Q: What does r²SCAN+rVV10 give for Ru2O3(SO3) [P-1]?
A: The mean atomic volume is 12.1 A^3/atom.

Q: What does DFT-r2SCAN give for Ca3Sc [I-43m]?
A: The mean atomic volume is 37.8 A^3/atom.

Task: estimate the DFT-r2SCAN result for Pd8Si [I4/mmm].
Answer: mean atomic volume 14.5 A^3/atom

Q: What does r²SCAN+U give for MgVSiO4 [Imma]?
A: The mean atomic volume is 9.9 A^3/atom.

Task: estimate the DFT-r2SCAN result for Cu3(PO4)2 [P21/c].
Answer: mean atomic volume 10.5 A^3/atom
When Cu3(PO4)2 (P-1) is measured, the volume is 10.82 Å³/atom (diffraction).

Q: What does r²SCAN+rVV10 give for UReO6 [R-3]?
A: The mean atomic volume is 14.0 A^3/atom.

Task: estimate the DFT-r2SCAN result for BaGe2 [P-3m1].
Answer: mean atomic volume 27.9 A^3/atom
As measured, BaGe2 (I41/amd) has a volume of 27.76 Å³/atom (diffraction).

Task: estimate the DFT-r2SCAN result for Sr4TaV3O12 [Im-3m].
Answer: mean atomic volume 11.9 A^3/atom

Task: estimate the r²SCAN+U result for FePO4 [Cmcm].
Answer: mean atomic volume 10.8 A^3/atom
Experimentally, FePO4 (P3121) has a volume of 13.62 Å³/atom (173 K, diffraction).

Q: What does DFT-r2SCAN give for Mo2SiO5 [C2/m]?
A: The mean atomic volume is 12.0 A^3/atom.

Q: What does DFT-r2SCAN give for BaZr4Si2 [Cmcm]?
A: The mean atomic volume is 25.4 A^3/atom.

Task: estimate the DFT-r2SCAN result for Sr2SiO4 [I4/mmm].
Answer: mean atomic volume 12.0 A^3/atom